Simulation summary

zinc-blende GaSb (F-43m)
functional: revPBE+D3(BJ)
atomic volume: 28.4 A^3/atom

2H-AlCuO₂ (P6₃/mmc), at 5 GPa
functional: rigid-ion Morse (force field)
atomic volume: 9.6 A^3/atom
experimental value: AlCuO2 (P63/mmc) at ambient pressure: volume = 9.99 Å³/atom (diffraction)

Ta₂ZrB₃ (P3̄m1)
functional: PBEsol
atomic volume: 12.6 A^3/atom

Al₄Pt₃ (C2/m)
functional: PBEsol
atomic volume: 17.0 A^3/atom

defect chalcopyrite Al₂CdS₄
functional: WC
atomic volume: 22.2 A^3/atom
experimental value: volume = 22.82 Å³/atom (diffraction)

AlBaSiH (P3m1), +3% biaxial strain in the (10-10) plane
functional: PBEsol+D3(BJ)
atomic volume: 20.5 A^3/atom

Ni₆PtCoSi₈ (Pm)
functional: PET-OMat-S (machine-learned potential)
atomic volume: 12.5 A^3/atom

Ti₅SiN₈ (I4̄)
functional: PBE
atomic volume: 12.3 A^3/atom

In₂Sc₂YN₅ (Imm2)
functional: r2SCAN
atomic volume: 12.6 A^3/atom

ordered Si₂.₅Ge₀.₅C₂ (Cm)
functional: LDA
atomic volume: 11.9 A^3/atom

ordered AlAs₀.₅Sb₀.₅ (P4̄m2), P-4m2 order
functional: MACE-MPA-0 (machine-learned potential)
atomic volume: 26.4 A^3/atom

Ru₈Nb₄TaTi₃ (P4mm), -0.5% biaxial strain in the (100) plane
functional: PBE
atomic volume: 15.4 A^3/atom

gamma-VH2 (Fm-3m)
functional: PET-OMat-S (machine-learned potential)
atomic volume: 6.2 A^3/atom
experimental value: volume = 6.49 Å³/atom (diffraction)

VMnSb₂Br₂ (Pm)
functional: LDA
remark: doubtful: the cell isn't fully relaxed
atomic volume: 21.8 A^3/atom

CdIr₄ (R3̄m), -0.75% biaxial strain in the (0001) plane
functional: vdW-DF
atomic volume: 15.8 A^3/atom

V₂SnMgO₈ (Amm2)
functional: LDA
atomic volume: 11.5 A^3/atom

D03 Cr3Al (Fm-3m)
functional: SevenNet-0 (machine-learned potential)
atomic volume: 12.2 A^3/atom

AlNiPtAs (Pmn2₁), +0.75% biaxial strain in the (001) plane
functional: PET-MAD-S 1.6 (machine-learned potential)
atomic volume: 14.8 A^3/atom

ordered Hf₀.₅Zr₀.₅NbO₄ (P4̄m2)
functional: SevenNet-l3i5 (machine-learned potential)
atomic volume: 11.4 A^3/atom

alpha-ZnCl₂
functional: PBE+D3(BJ)
atomic volume: 24.5 A^3/atom
experimental value: ZnCl2 (P21/c): volume = 25.33 Å³/atom (diffraction)

CaBe2CS (P3m1), +2.4% biaxial strain in the (0001) plane
functional: PBE
atomic volume: 13.5 A^3/atom

WZnO₃ (R3̄c)
functional: PBEsol
atomic volume: 10.5 A^3/atom

Ge2As2Te5 (P-3m1), -3% biaxial strain in the (0001) plane
functional: rev-vdW-DF2
atomic volume: 26.9 A^3/atom

SiO₂ (P6₄22), -1.6% biaxial strain in the (0001) plane
functional: PBEsol
atomic volume: 13.7 A^3/atom
experimental value: unstrained SiO2 (P6222): volume = 13.23 Å³/atom (diffraction)